crystal  space group  method  volume [Å³ per atom]  experiment
Mn5SbO12  C2/m  PBE+D3(BJ)  11.3  -
α-quartz SiO2  P3221  BKS (force field)  12.7  volume = 12.55 Å³/atom (diffraction)